compound; symmetry; lab value; method; result
Ru₄RhPt; P-6m2, #187; -; PET-MAD-S 1.6 (machine-learned potential); "C44 103.1 GPa; Poisson's ratio νH in the Hill approximation 0.301; longitudinal sound speed in the polycrystalline material 5.613 km s⁻¹; shear sound speed (polycrystalline) 2.993 km s⁻¹; Debye temperature derived from elastic moduli 414.5 K"
cadmium germanium arsenide; P-4m2, #115; "CdGeAs2 (I-42d): Poisson's ratio 0.315, longitudinal speed of sound 3.78 km/s; CdGeAs2 (chalcopyrite, I-42d): Debye temperature 257 K (4.2 K, from elastic constants)"; PET-OMAD-S (machine-learned potential); "C44 35.12 GPa; Poisson's ratio νH in the Hill approximation 0.323; longitudinal sound speed in the polycrystalline material 4.035 km s⁻¹; shear sound speed (polycrystalline) 2.063 km s⁻¹; Debye temperature derived from elastic moduli 234.7 K"
ordered Sr₀.₇₅Ba₀.₂₅S; P4/mmm, #123; -; MACE-MPA-0+D3(BJ) (machine-learned potential); "C44 24.02 GPa; Poisson's ratio νH in the Hill approximation 0.232; longitudinal sound speed in the polycrystalline material 4.854 km s⁻¹; shear sound speed (polycrystalline) 2.869 km s⁻¹; Debye temperature derived from elastic moduli 309.9 K"
Mg5Se2Te3; R3m; -; PET-MAD-S 1.6 (machine-learned potential); "C44 13.14 GPa; Poisson's ratio νH in the Hill approximation 0.330; longitudinal sound speed in the polycrystalline material 4.079 km s⁻¹; shear sound speed (polycrystalline) 2.056 km s⁻¹; Debye temperature derived from elastic moduli 219.4 K"
BaAu₃Ag₂; P6/mmm, #191; -; MACE-MPA-0 (machine-learned potential); "C44 21.45 GPa; Poisson's ratio νH in the Hill approximation 0.351; longitudinal sound speed in the polycrystalline material 2.836 km s⁻¹; shear sound speed (polycrystalline) 1.357 km s⁻¹; Debye temperature derived from elastic moduli 159.7 K"
TiIrZnAl; F-43m, #216; -; GGA-PBEsol; "C44 119.0 GPa; Poisson's ratio νH in the Hill approximation 0.377"
LaAl; Pm-3m, #221; -; r²SCAN; "C44 52.86 GPa; Poisson's ratio νH in the Hill approximation 0.244; longitudinal sound speed in the polycrystalline material 4.359 km s⁻¹; shear sound speed (polycrystalline) 2.536 km s⁻¹; Debye temperature derived from elastic moduli 277.1 K"
Cd3HgS2Se2; R3m; -; PET-OMat-S (machine-learned potential); "C44 13.81 GPa; Poisson's ratio νH in the Hill approximation 0.348; longitudinal sound speed in the polycrystalline material 3.508 km s⁻¹; shear sound speed (polycrystalline) 1.692 km s⁻¹; Debye temperature derived from elastic moduli 186.0 K"